Calculated properties

alunite (KAl3(SO4)2(OH)6); revPBE+D3; mean atomic volume: 9.4 Å³ per atom [experiment: volume = 9.42 Å³/atom (diffraction)]
C14 Laves phase HfMn2; HSEsol; mean atomic volume: 17.4 Å³ per atom [experiment: volume = 14.79 Å³/atom (diffraction)]